Calculated properties

Task: estimate the DFT-HSE06 result for LiCo2IO6 in R3 (+0.75% biaxial strain in the (10-10) plane).
Answer: volume 10 Å³/atom

Q: What does rMS-RPBEl give for intermetallic NbWOs6 in P-3m1?
A: The theoretical band gap is 0.0 eV.

Task: estimate the SevenNet-l3i5 (machine-learned potential) result for intermetallic ReFe4Co4Ni in P4mm (remark: doubtful: it relaxed to a cell whose proportions differ from the given one's by over 8%).
Answer: bulk modulus 234 GPa

Q: What does PET-OMat-S (machine-learned potential) give for In4NAsSb2 in P3m1?
A: The shear modulus (Hill average) is 9.01 GPa, the Young's modulus (Hill average) is 25.24 GPa, the elastic constant C11 is 48.15 GPa, the elastic constant C12 is 40.62 GPa, the elastic constant C13 is 31.33 GPa and the elastic constant C33 is 82.61 GPa.

Q: What does rVV10 give for molybdenum rhenium sulfide (MoReS4) in Pmmn?
A: The density of states within about 0.4 eV of the Fermi level is 0.461 states/eV per atom, the shear modulus (Hill average) is 30.87 GPa, the Young's modulus (Hill average) is 77.04 GPa and the Poisson's ratio (Hill average) is 0.248.

Q: What does LDA+U give for Ag2FeCuP2O8 in P-4?
A: The magnetic moment is 0.4 μB/atom.

In experiments on unstrained UPSe (P4/nmm), the ordered moment is 1.35 μB (for U, 4 K, neutron powder diffraction).
Task: estimate the DFT (LDA) result for UPSe in P4/nmm (+2.4% uniaxial strain along [001]).
Answer: density of states within about 0.2 eV of the Fermi level 2.095 states/eV per atom, spin polarisation near the Fermi level 75.56 % and largest spin moment on one atom 1.899 μB

Q: What does GLLB-SC give for InAlPAs in Pmm2 (at 3 GPa)?
A: The electron effective mass is 0.31 m_e.

Q: What does DFT (LDA) give for TlCaSbCl6 in P312 (remark: doubtful: it relaxed to a cell whose proportions differ from the given one's by over 8%)?
A: The theoretical smallest direct gap is 3.063 eV.

Q: What does DFT-r2SCAN give for Zr6N in P-31m?
A: The theoretical band gap is 0.0 eV.

Task: estimate the DFT-PBEsol result for intermetallic Hf3Zr3PtNi in R3.
Answer: volume 19 Å³/atom

Task: estimate the mBJ result for θ-Al2O3 in C2/m.
Answer: hole mass (harmonic mean over directions) 4.133 m_e